Computed values

compound  case  method  WF [eV]  expt.
9R metallic lithium  (0001) face, film thickness 22.3 Å  vdW-DF  2.6  Li (Im-3m): work function = 2.9 eV